Calculated properties

Within r2SCAN meta-GGA, Al₂CrN₃ (Pmmn) (remark: not the ground state) is found to have a maximum site-projected spin moment of 2.826 Bohr magnetons. Within PBE+U, Gd3Ni8Sb4 (Fm-3m) is found to have a maximum site-projected spin moment of 6.910 Bohr magnetons. RbMoIn2F6 (Fm-3m) was studied in r2SCAN meta-GGA, where its maximum site-projected spin moment equals 2.559 Bohr magnetons. Within GGA-PBE, silver chromium diselenide (R3m) (biaxial ε_∥ = +3%, (112̄0) plane) is found to have a maximum site-projected spin moment of 2.816 Bohr magnetons, an energy difference ΔE with respect to the unstrained lattice of 13.12 meV per atom and a mean in-plane normal stress in the tension-positive convention of 3.250 GPa. As measured, AgCrSe2 (R3m) has an ordered moment of 2.53 μB (for Cr, at 1.5 K, by neutron diffraction, on a powder). Within GGA-PBE, MnHI (P6₃/mmc) is found to have a maximum site-projected spin moment of 4.289 Bohr magnetons. Within GGA-PBEsol, K2CoI4 (P21/m) (+0.8% biaxial strain in the (001) plane) is found to have a maximum site-projected spin moment of 2.226 Bohr magnetons, an energy difference ΔE with respect to the unstrained lattice of 0.170 meV per atom and a mean in-plane normal stress in the tension-positive convention of 0.104 GPa. Within r2SCAN meta-GGA, Mn₂SeTe (P2/m) (under uniaxial strain of -1.5% in the [001] direction) is found to have a maximum site-projected spin moment of 4.368 Bohr magnetons, an energy difference ΔE with respect to the unstrained lattice of 1.679 meV per atom and a uniaxial stress (tension positive) of -1.672 GPa. FeB₂N₃ (R32) (biaxial ε_∥ = -1.6%, (0001) plane) was studied in rev-vdW-DF2, where its maximum site-projected spin moment equals 0.692 Bohr magnetons, its energy difference ΔE with respect to the unstrained lattice equals 9.683 meV per atom and its mean in-plane normal stress in the tension-positive convention equals -10.85 GPa. Within rev-vdW-DF2, MnSb2F12 (P-1) is found to have a maximum site-projected spin moment of 4.540 Bohr magnetons. GdNaSSe (R3m) (biaxial ε_∥ = -1.5%, (0001) plane) was studied in GGA-PBEsol, where its maximum site-projected spin moment equals 6.775 Bohr magnetons, its energy difference ΔE with respect to the unstrained lattice equals 3.716 meV per atom and its mean in-plane normal stress in the tension-positive convention equals -1.610 GPa. Within GGA-PBEsol, ZnCoCs₆Cl₁₀ (I4̄2m) is found to have a maximum site-projected spin moment of 2.380 Bohr magnetons. Within PBE+U, Mn₂InAgO₆ (C2/c) is found to have a maximum site-projected spin moment of 3.810 Bohr magnetons. potassium hexafluoromanganate(IV) (Fm3̄m) (in the Rb₂MnF₆ lattice) was studied in HSE06 hybrid DFT, where its maximum site-projected spin moment equals 2.900 Bohr magnetons. AlRuLa₂O₆ (P4/mmm) (P = 5 GPa) was studied in GGA-PBE (remark: doubtful), where its maximum site-projected spin moment equals 0.154 Bohr magnetons. Within LAK, La3FeAl2O9 (P4/mmm) (remark: doubtful) is found to have a maximum site-projected spin moment of 4.025 Bohr magnetons. Within DFT-LDA, ZnEuSiSe₄ (Ama2) (biaxial ε_∥ = +1%, (010) plane) is found to have a maximum site-projected spin moment of 6.634 Bohr magnetons, an energy difference ΔE with respect to the unstrained lattice of 0.964 meV per atom and a mean in-plane normal stress in the tension-positive convention of 0.708 GPa. Cd₁₀Cu₃Fe (P6₃/mmc) was studied in GGA-PBE, where its maximum site-projected spin moment equals 2.360 Bohr magnetons. rhombohedral bismuth ferrite (R3c) was studied in SCAN, where its maximum site-projected spin moment equals 3.965 Bohr magnetons. Experimentally, it has an ordered moment of 4.11 μB (rhombohedrally distorted perovskite, single crystal, for Fe). Within GGA-PBEsol, a sheet of CrCl3 is found to have a maximum site-projected spin moment of 2.836 Bohr magnetons. vanadium(II) bromide (P3̄m1) was studied in r2SCANh (remark: not the ground state), where its maximum site-projected spin moment equals 2.686 Bohr magnetons. RuTiSr₂O₆ (P4/mmm) (P = 4 GPa) was studied in HSE06 hybrid DFT (remark: doubtful), where its maximum site-projected spin moment equals 1.121 Bohr magnetons. Within PBE+U, H₄CoO₂Cl₂ (C2/m) is found to have a maximum site-projected spin moment of 2.510 Bohr magnetons. In experiments on it, the ordered moment is 3.3 μB (for Co, roughly, in a ferrimagnetic phase that a magnetic field induces, by neutron diffraction, on a single crystal). CuF2 (Pbca) (+1% uniaxial strain along [100], other dimensions held) was studied in rVV10, where its maximum site-projected spin moment equals 0.640 Bohr magnetons, its energy difference ΔE with respect to the unstrained lattice equals 0.436 meV per atom and its uniaxial stress (tension positive) equals 1.089 GPa. Experimentally, unstrained CuF2 (monoclinic distorted rutile, P21/c) has an ordered moment of 0.75 μB (for Cu, neutron powder diffraction). Within r2SCAN+D3(BJ)-ATM, VTi₂HfO₈ (Pm) (under uniaxial strain of +0.8% in the [100] direction) is found to have a maximum site-projected spin moment of 0.784 Bohr magnetons.